## ordered Mg0.5Zn0.5O [Pmmn], (010) surface, 8.5 Å film
HSE06@PBE results
calculated band-gap energy: 3.99 eV
experimental value: Mg0.5Zn0.5O (alloy): band gap 4.5 eV (film, metastable solid solution)

## η-AuSn4 [Ccce], (110) surface, 11.5 Å film
r2SCAN+rVV10 results
calculated band-gap energy: 0.00 eV

## ordered Ba2Zr0.5Ti0.5SnO6 [I4/mmm]
r2SCANh results
calculated band-gap energy: 3.67 eV

## ordered PbS0.5Se0.5 [P3m1]
HSE06@PBE results
calculated band-gap energy: 1.53 eV
experimental value: PbS0.5Se0.5 (alloy, Fm-3m): band gap 0.33 eV (300 K)